Computed values

Within GGA-PBEsol, Zr2AlIn in I4/mmm is found to have a heat of formation of -0.4 eV per atom.

Within PET-OMat-S (machine-learned potential), LaHfC in #59 is found to have a heat of formation of -0.5 eV per atom.

MgZn4SSe4 in I-4m2 was studied in r²SCAN, where its heat of formation equals -1.0 eV per atom.

Within MACE-MPA-0 (machine-learned potential), TiSnO4 in #119 is found to have a heat of formation of -2.4 eV per atom.

Y2Pd2O5 in P42/m was studied in SevenNet-0 (machine-learned potential), where its heat of formation equals -2.2 eV per atom.

Within vdW-DF3-opt1, PtZnC4N4 in #132 is found to have a heat of formation of 0.1 eV per atom.

Within rVV10, Sn2PtSSe5 in P3m1 is found to have a heat of formation of -0.3 eV per atom.

Sc3RuGa2Al3 in #189 was studied in HSE06 (remark: doubtful: it includes the strain energy of another functional's geometry), where its heat of formation equals -0.8 eV per atom.

Within r²SCAN, SrPbBr4 in P4/mmm is found to have a heat of formation of -1.8 eV per atom.

BaAl2Te4 in #66 was studied in PET-MAD-S 1.6+D3(BJ) (machine-learned potential), where its heat of formation equals -1.1 eV per atom.

Within r²SCAN, Y3CuZn3Si2 in #189 is found to have a heat of formation of -0.6 eV per atom.

ordered MgCuAs0.25P0.75 in #107 was studied in GGA-PBEsol, where its heat of formation equals -0.4 eV per atom.

Within GGA-PBEsol, Ga5C3N in P63mc is found to have a heat of formation of 0.3 eV per atom.

KN3 in #166 was studied in PET-OMat-S (machine-learned potential), where its heat of formation equals -0.3 eV per atom. As measured, KN3 (I4/mcm) has a formation enthalpy of -1.7 kJ/mol, or -0.004405 eV/atom (298 K, tabulated standard enthalpy of formation).

Ba2AlInO5 in Fmm2 was studied in GGA-PBEsol, where its heat of formation equals -2.5 eV per atom.

VHf2WC4 in #47 was studied in mBEEF (remark: doubtful: it includes the strain energy of another functional's geometry), where its heat of formation equals -0.5 eV per atom.

Within mBEEF, Zr2Te in P-3m1 is found to have a heat of formation of -0.5 eV per atom.

PbSnS2 in Amm2 was studied in rev-vdW-DF2, where its heat of formation equals -0.6 eV per atom.

VZn2 in #191 was studied in RPA@r2SCAN (remark: not the ground state; doubtful), where its heat of formation equals 0.0 eV per atom.

BaScCuSe3 in #63 was studied in PET-MAD-S 1.6 (machine-learned potential), where its heat of formation equals -1.8 eV per atom.

Within r2SCAN+rVV10, ordered MgP0.5As1.5 in #36 (remark: doubtful: it includes the strain energy of another functional's geometry) is found to have a heat of formation of -0.3 eV per atom.

Within SCAN, Sc5YN6 in #47 (remark: doubtful: it includes the strain energy of another functional's geometry) is found to have a heat of formation of -2.2 eV per atom.

YPdCdGe2 in I-4m2 was studied in BEEF-vdW, where its heat of formation equals -0.5 eV per atom.

Within r²SCAN, AuAgSn4 in #10 is found to have a heat of formation of 0.0 eV per atom.

GaAl3P3As in P3m1 was studied in r2SCAN+D3(BJ), where its heat of formation equals -0.6 eV per atom.

Within RPA@PBEsol, TaFeIrZn in #216 (remark: doubtful: it includes the strain energy of another functional's geometry) is found to have a heat of formation of -0.4 eV per atom.

BaYTe2F in #123 was studied in HSE06 (remark: doubtful: it includes the strain energy of another functional's geometry), where its heat of formation equals -2.5 eV per atom.

Mg2SiS4 in #227 was studied in AM05 (remark: doubtful: it includes the strain energy of another functional's geometry), where its heat of formation equals -1.0 eV per atom.

monoclinic AgCNS was studied in WC (remark: doubtful: it includes the strain energy of another functional's geometry), where its heat of formation equals 0.3 eV per atom. Measurements on AgCNS (C2/c) find a formation enthalpy of 88 kJ/mol (298 K).

InSeF in #186 was studied in SevenNet-0 (machine-learned potential), where its heat of formation equals -1.3 eV per atom.

ordered MgSi0.5Ge0.5As2 in #82 was studied in MACE-MPA-0 (machine-learned potential), where its heat of formation equals -0.3 eV per atom.

Within GGA-PBEsol, Pb3SnO in #221 is found to have a heat of formation of -0.3 eV per atom.